DFT results

Task: estimate the r²SCAN result for BaMg2Cu2 (I4/mmm).
Answer: formation energy -0.01 eV/atom

Q: What does r²SCAN give for SrBi2O6 (P-31m)?
A: The density-of-states mass of the electrons is 0.43 mₑ, the electron mass in the lightest direction is 0.40 mₑ, the electron mass in the heaviest direction is 0.55 mₑ, the electrons' distance to the next band at their edge is 2.27 eV, the density-of-states mass of the holes is 8.59 mₑ and the hole mass in the lightest direction is 2.81 mₑ.

Q: What does r²SCAN+rVV10, from the optical spectrum give for Ti2Ni2In (P4/mbm)?
A: The plasma energy of the free electrons is 3.55 eV.

Q: What does r²SCAN+rVV10 give for Sn2TeI2 (R-3m) (remark: without LO-TO splitting)?
A: The highest zone-center phonon is 142 cm-1.

Q: What does PBEsol give for Ca2MgAl3 (R-3m)?
A: The density is 2.31 g/cm³ and the states at Fermi level is 0.53 per eV per atom.

Q: What does r²SCAN+rVV10 give for K3BP2 (P2_1/c)?
A: The density is 1.77 g/cm³, the energy above competing phases is 17 meV/atom and the cohesive energy is 3.22 eV/atom.
Measurements on K3BP2 (monoclinic) find a density of 1.802 g/cm³ (single crystal, X-ray density).

Task: estimate the r²SCAN result for RbReO4 (I41/amd).
Answer: formation energy -2.02 eV/atom
Experimentally, RbReO4 (I41/a) has a formation enthalpy of -1108 kJ/mol.

Q: What does optB86b-vdW give for TaNbS (P4/nmm)?
A: The volume is 16.8 Å³/atom.

Q: What does r²SCAN+rVV10 give for KAgO (I4/mmm)?
A: The density is 4.21 g/cm³, the energy above competing phases is -26 meV/atom and the cohesive energy is 3.20 eV/atom.
In the lab, KAgO (tetragonal, I-4) shows a density of 4.01 g/cm³ (directly measured density).

Task: estimate the r²SCAN result for SrAu (Fm-3m).
Answer: density 7.39 g/cm³, cohesive energy 3.32 eV/atom and states at Fermi level 1.038 per eV per atom

Task: estimate the the Bethe-Salpeter equation (on r²SCAN's bands) result for K2GaNbS4 (I-42m).
Answer: binding energy of the lowest singlet exciton by the Bethe-Salpeter equation 0.726 eV and height of the lowest singlet exciton above the lowest triplet 56.6 meV

Q: What does HSE06 give for LiClO2 (C2/m)?
A: The theoretical band gap is 4.65 eV.

Task: estimate the r²SCAN result for KTaN2 (Cm).
Answer: formation energy -1.02 eV/atom

Task: estimate the r²SCAN+rVV10, averaged at 300 K result for TlSmSe2 (R-3m).
Answer: mean hole mass 0.29 mₑ

Q: What does r²SCAN give for β-PtO2 (Pnnm)?
A: The density is 11.73 g/cm³, the energy above competing phases is -171 meV/atom and the cohesive energy is 4.41 eV/atom.
In the lab, PtO2 (phase not stated) shows a density of 10.2 g/cm³ (298 K).

Task: estimate the r²SCAN+rVV10 result for Sr2LaH7 (Immm).
Answer: magnetic moment 0.00 μB/atom

Q: What does r²SCAN give for La2Zr3O9 (P-3c1)?
A: The magnetic moment is 0.00 μB/atom.

Task: estimate the HSE06 result for CdZnGeS4 (I-4).
Answer: magnetic moment 0.00 μB/atom

Task: estimate the r²SCAN, initial state alone result for La3NiN (Cmcm) (element: Ni).
Answer: mean initial-state estimate of the Ni 2p3/2 binding energy 852.34 eV and range of the initial-state estimates of Ni 2p3/2 over the sites 0.00 eV

Q: What does r²SCAN give for SrZnSi2O6 (C2/c)?
A: The hole mass in the heaviest direction is 10.28 mₑ, the holes' distance to the next band at their edge is 0.28 eV, the electrons' least distance to the next band, among the states near their edge is 2.46 eV, the holes' least distance to the next band, among the states near their edge is 0.01 eV, the distance from the electrons' edge to the other spin's is 0.00 eV and the distance from the holes' edge to the other spin's is 0.00 eV.

Q: What does r²SCAN give for ScCo2Si2 (I4/mmm)?
A: The density is 5.43 g/cm³, the energy above competing phases is -59 meV/atom, the cohesive energy is 5.28 eV/atom and the states at Fermi level is 0.42 per eV per atom.

Task: estimate the r²SCAN+U result for Mg3MoO6 (R-3).
Answer: density 4.06 g/cm³ and energy above competing phases 58 meV/atom

Task: estimate the r²SCAN+rVV10 result for CsGeIBr2 (Amm2).
Answer: electron effective mass 0.14 m_e

Q: What does r²SCAN+rVV10 give for SnBrF (Aem2) (remark: without LO-TO splitting)?
A: The highest zone-center phonon is 317 cm-1.

Q: What does r²SCAN give for SmTaO4 (P21/c) (remark: without LO-TO splitting)?
A: The highest zone-center phonon is 864 cm-1.

Task: estimate the r²SCAN+D4 result for Br3Cl (Pma2).
Answer: density 3.44 g/cm³ and energy above competing phases 18 meV/atom

Q: What does r²SCAN give for YPO4 (I-42m)?
A: The formation energy is -3.22 eV/atom.

Q: What does r²SCAN+rVV10 give for LiBeF3 (C2/c)?
A: The magnetic moment is 0.00 μB/atom.

Q: What does r²SCAN give for ZnTlAs (P6_3/mmc)?
A: The density is 7.51 g/cm³ and the states at Fermi level is 0.077 per eV per atom.

Task: estimate the PBEsol result for CeRh4B4 (P42/nmc).
Answer: mean linear thermal expansion at 300 K in the full quasi-harmonic approximation by PBEsol 7.9 10⁻⁶/K and share of the positive part of the expansion at 300 K that modes with a negative Grüneisen parameter cancel, by PBEsol 0.0 %

Task: estimate the a learned potential, on a structure that the potential relaxed and DFT didn't result for Ca3HgC (Pm-3m).
Answer: volume by a learned potential, on a structure that it relaxed and DFT didn't 25.56 Å³ per atom, formation energy by a learned potential, on a structure that it relaxed and DFT didn't -0.073 eV per atom and energy above rivals by a learned potential, on a structure that it relaxed and DFT didn't 275 meV per atom

Q: What does r²SCAN, of the electrons alone give for Mg2C2AsN3 (C2)?
A: The refractive index is 1.962 and the birefringence is 0.061.